Calculated properties

| formula | symmetry | system | theory | remark | volume [Å³ per atom] | experiment |
|---|---|---|---|---|---|---|
| zinc-blende GaAs | F-43m | - | GFN1-xTB (tight binding) | - | 24.1 | volume 22.59 Å³/atom (diffraction) |
| ScTiP$_{2}$ | R$\bar{3}$m, #166 | at 5 GPa | BEEF-vdW | - | 16.3 | - |
| Mo3SSe4Te | Cm | - | DFT-LDA | - | 20.2 | - |
| L12 PtNi3 | Pm-3m | +1% biaxial strain in the (001) plane | r2SCAN+rVV10 | - | 11.9 | - |
| Y$_{3}$Ga$_{5}$O$_{4}$ | C2, #5 | - | HSEsol | - | 17.3 | - |
| Ta$_{3}$VO$_{10}$ | P1, #1 | - | PET-OMat-S+D3(BJ) (machine-learned potential) | - | 11.7 | - |
| SnTiTe$_{4}$ | P2/m, #10 | at 1.5 GPa | optB88-vdW | - | 30.4 | - |
| TaNbAs$_{2}$ | Imm2, #44 | - | GGA-PBEsol | - | 17.1 | - |
| Al$_{5}$P$_{3}$Sb$_{2}$ | R3m, #160 | -1.5% biaxial strain in the (10-10) plane | PET-OMat-S (machine-learned potential) | - | 23.8 | - |
| rock-salt InAs | Fm-3m | -4.5% uniaxial strain along [110] | r2SCAN+D3(BJ) | - | 22.2 | unstrained InAs (F-43m): volume 27.79 Å³/atom (diffraction) |
| HgZnCdSe$_{3}$ | Cc, #9 | - | DFT-LDA | - | 26.1 | - |
| Fr$_{2}$AsOCl$_{4}$F | I4mm, #107 | - | PET-MAD-S 1.6 (machine-learned potential) | - | 27.5 | - |
| LaMnSi | P4/nmm | - | HSE06 hybrid DFT | doubtful | 23.1 | - |
| PtNi$_{2}$Co$_{3}$ | P4/mmm, #123 | - | EAM (force field) | - | 11.6 | - |
| Nb$_{6}$PtAu | Pm$\bar{3}$, #200 | - | GGA-PBEsol | - | 17.1 | - |
| orthorhombic LaInO$_{3}$ | Pnma, #62 | -0.75% uniaxial strain along [100] | PET-MAD-S 1.6 (machine-learned potential) | - | 14.0 | unstrained LaInO3 (Pnma): volume 13.97 Å³/atom (295 K, diffraction) |
| TiAs$_{2}$O$_{6}$ClF | P3, #143 | - | rVV10 | doubtful: it relaxed to a cell whose proportions differ from the given one's by over 8% | 16.0 | - |
| MgSnCl$_{6}$ | R$\bar{3}$, #148 | - | r2SCAN meta-GGA | - | 23.8 | - |
| BiSBr | P2$_{1}$/m, #11 | +1.6% biaxial strain in the (100) plane | DFT-LDA | - | 28.5 | unstrained BiSBr (Pnma): volume 26.00 Å³/atom (diffraction) |
| LuAu$_{2}$AgGa$_{2}$ | P$\bar{3}$m1, #164 | - | GGA-PBEsol | - | 17.9 | - |
| NaSrAlH$_{6}$ | F$\bar{4}$3m, #216 | - | r2SCAN+D4 | - | 11.1 | - |
| Mn$_{2}$Mo | Fmmm, #69 | - | r2SCAN+rVV10 | doubtful | 14.2 | - |
| ScWV$_{4}$ | F$\bar{4}$3m, #216 | - | HSE12 | - | 14.8 | - |
| TiCu$_{2}$ | Fd$\bar{3}$m, #227 | - | GGA-PBEsol | - | 13.2 | - |
| 1T-PtTe$_{2}$ | - | +1% uniaxial strain along [11-20] | HSE06 hybrid DFT | - | 25.2 | unstrained PtTe2 (P-3m1): volume 24.43 Å³/atom (diffraction) |
| BaSbSi | P$\bar{6}$m2, #187 | - | rev-vdW-DF2 | - | 32.6 | - |
| Au2AgZn | P4/mmm | at 12 GPa | HISS | - | 15.4 | - |
| Ru$_{3}$Al | Fm$\bar{3}$m, #225 | - | MACE-MPA-0 (machine-learned potential) | - | 13.9 | - |
| Ba$_{2}$Ag$_{5}$SbSe$_{5}$S | Cm, #8 | - | r2SCAN+rVV10 | - | 25.0 | - |
| CuPt-ordered InGaAs2 | R3m | - | r2SCAN meta-GGA | - | 25.6 | - |
| Nb$_{2}$O$_{5}$ | Pmmn, #59 | - | rev-vdW-DF2 | - | 14.2 | Nb2O5 (C2/c): volume 11.91 Å³/atom (diffraction) |
| K$_{2}$ZrO$_{3}$ | Cmmm, #65 | - | MACE-MPA-0 (machine-learned potential) | - | 16.6 | K2ZrO3 (Pnma): volume 18.20 Å³/atom (diffraction) |